Experimentally, CdTe (F-43m) has a Debye temperature of 160 K (calorimetric, limit T to 0 K). Experimentally, CdTe (zincblende, F-43m) has a Poisson's ratio of 0.41, a longitudinal speed of sound of 3.4 km/s (300 K) and a transverse speed of sound of 1.7 km/s (300 K). We ran LDA on wurtzite cadmium telluride [P63mc] and found that its c33 is 78.02 GPa, its c44 is 11.30 GPa, its ν (Hill average) is 0.369, its longitudinal sound speed in the polycrystalline material is 3.303 km/s, its polycrystalline transverse sound velocity is 1.503 km/s and its θD^el is 157.0 K. When RuPb2TaO6 [Fm-3m] is calculated with r2SCAN, the magnetization M is 0.10 Bohr magnetons per atom. Experiment gives BP (adamantine, F-43m) a band gap of 2.0 eV (300 K). We ran HSE03 on wurtzite boron phosphide and found that its computed energy gap is 1.44 eV. We ran r2SCAN on Ti5TaO10 [Amm2] and found that its formation energy per atom is -3.07 eV per atom. When CuCoCrF6 [P42nm] is calculated with PBE+U, the highest spin magnetic moment among all atomic sites is 3.120 Bohr magnetons. We ran PBE on Pd12ZnAl3 [P4/mmm] and found that its V/N is 14.9 Å³ per atom. When an ultrathin sheet of MoSSe is calculated with MS2, the computed energy gap is 1.51 eV. We ran PBE on Sn2Ge3Te5 [C2/m] and found that its computed energy gap is 0.19 eV. When LiSbS2 [P-3m1] is calculated with PBEsol, the harmonic mean of the directional hole effective masses is 0.661 m_e, the modulus of rigidity (Hill average) is 26.00 GPa, the E_Hill is 66.06 GPa, the c11 is 99.96 GPa and the c12 is 35.41 GPa. We ran PBEsol on Sn4GeSi7 [Cm] (under uniaxial strain of +1% in the [010] direction) and found that its computed energy gap is 0.00 eV. We ran PET-OMat-S (machine-learned potential) on CuSb2GaSe5 [P3m1] (remark: doubtful: it includes the strain energy of another functional's geometry) and found that its formation energy per atom is -0.22 eV per atom. We ran PBEsol on ZnGaAlSe4 [I-4] (at 1 GPa) (remark: without LO-TO splitting) and found that its ω_max(Γ) is 373 1/cm. When TiN [Fm-3m] (on the lattice of HfN) is calculated with PBEsol, the N(E) within ~0.2 eV of EF is 0.561 states/eV per atom and the mean Fermi velocity ⟨vF⟩ is 5.684 10⁵ m/s. We ran r2SCAN on Li6BiAs [P4/mmm] and found that its V/N is 16.6 Å³ per atom. When MnFePtNi [Pmmm] (+3% axial strain along [001] at fixed cross-section) is calculated with MACE-MPA-0 (machine-learned potential), the E_strained − E_unstrained is 8.625 meV atom⁻¹ and the stress along the uniaxial loading direction (positive for tension) is 6.946 GPa. Experimentally, TiO2 (P42/mnm) has a volume of 10.39 Å³/atom (diffraction). When TiO2 (titanium dioxide) [P3221] is calculated with PW91, the V/N is 20.0 Å³ per atom. When Ni4MgGe [P-6m2] (P = 15 GPa) is calculated with PBE, the N(E) within ~0.2 eV of EF is 0.574 states/eV per atom. In the lab, unstrained CdO (rocksalt, Fm-3m) shows a band gap of 0.84 eV (300 K, indirect). When CdO (cadmium oxide) [F-43m] (+2% (110) biaxial strain) is calculated with PBEsol, the computed energy gap is 0.00 eV. We ran PBE on MoRu [P4/mmm] and found that its lowest optical phonon frequency at Γ (imaginary shown as negative) is 147.4 1/cm. We ran PET-OMat-S+D3(BJ) (machine-learned potential) on Sc2InAlN4 [R-3m] and found that its modulus of rigidity (Hill average) is 120.4 GPa, its E_Hill is 301.4 GPa, its c11 is 384.7 GPa, its c12 is 125.7 GPa, its c13 is 96.10 GPa and its c33 is 417.2 GPa. We ran GFN1-xTB (tight binding) on GeSi7 [Amm2] and found that its modulus of rigidity (Hill average) is 45.00 GPa, its E_Hill is 114.2 GPa, its ν (Hill average) is 0.269, its Vickers hardness predicted by an empirical model is 6.795 GPa and its longitudinal sound speed in the polycrystalline material is 7.536 km/s. We ran PW91 on YScAlN3 [C2/c] and found that its computed energy gap is 0.53 eV. We ran rSCAN on RuCo3PtSi10 [Imm2] and found that its N(E) within ~0.4 eV of EF is 0.353 states/eV per atom. When GeZrN2 [R-3m] is calculated with PBE0, the computed energy gap is 1.21 eV. When YAlO3 (Pnma) is measured, the formation enthalpy is -1813.4 kJ/mol (perovskite, 298 K). When YAlO3 [Pnma] is calculated with MACE-MPA-0+D3(BJ) (machine-learned potential), the formation energy per atom is -3.58 eV per atom. Experimentally, VSe (P63/mmc) has a volume of 16.59 Å³/atom (diffraction). We ran WC on VSe [Fm-3m] (remark: not the ground state) and found that its V/N is 17.8 Å³ per atom. We ran PET-OMat-S (machine-learned potential) on MgZn2O3 [C2/m] (under uniaxial strain of -0.8% in the [100] direction) and found that its V/N is 10.0 Å³ per atom. When MgCdTe2 [P-4m2] (+2.4% axial strain along [001] at fixed cross-section) is calculated with PBEsol (remark: without LO-TO splitting), the ω_max(Γ) is 250 1/cm. When Hf2ZrTiO8 [R3m] (P = 8 GPa) is calculated with PBE, the harmonic mean of the directional hole effective masses is 0.783 m_e. When Cu2BiS3 [P21/c] (under uniaxial strain of +0.75% in the [100] direction) is calculated with PBEsol, the largest S–ligand distance in the first coordination shell is 2.281 Å and the strain averaged over the two transverse directions is -0.272 %. Measurements on unstrained SiC (F-43m) find a volume of 10.35 Å³/atom (diffraction). We ran MS2 on 3C-silicon carbide (-2% (001) biaxial strain) and found that its V/N is 10.1 Å³ per atom. As measured, HFeO2 (Pnma) at ambient pressure has an ordered moment of 3.8 μB (powder, for Fe, quoted from Bocquet and Kennedy). When HFeO2 [P-1] (P = 6 GPa) is calculated with LDA, the harmonic mean of the directional hole effective masses is 1.366 m_e and the highest spin magnetic moment among all atomic sites is 3.784 Bohr magnetons.